First-principles data

Crystal & Symmetry & Case & Theory & Remark & E_f [eV atom⁻¹] & expt. \\
\hline
fluorite-type PtAl2 & Fm-3m & - & PET-OMat-S (machine-learned potential) & - & -0.90 & formation enthalpy -252 kJ/mol (quoted from the de Boer and Pretorius compilations) \\
moissanite-6H (carborundum) & - & initial structure: P63mc & PBE+D4 & doubtful: it includes the strain energy of another functional's geometry & -0.33 & formation enthalpy -65.2 kJ/mol (6H, 298 K) \\
GeSnPCl & #160 & - & PBEsol & - & -0.28 & - \\
NiHgO₂ & #166 & - & LDA & - & -0.79 & - \\
LiNaSe & #129 & - & PET-MAD-S 1.6+D3(BJ) (machine-learned potential) & - & -1.36 & - \\
Zr₃HfO₈ & #47 & - & PBEsol & doubtful: it includes the strain energy of another functional's geometry & -3.51 & - \\
TiZrSr₂O₆ & #87 & - & PBEsol & - & -3.54 & - \\
sulvanite-type copper niobium selenide & - & - & PBE & - & -0.53 & - \\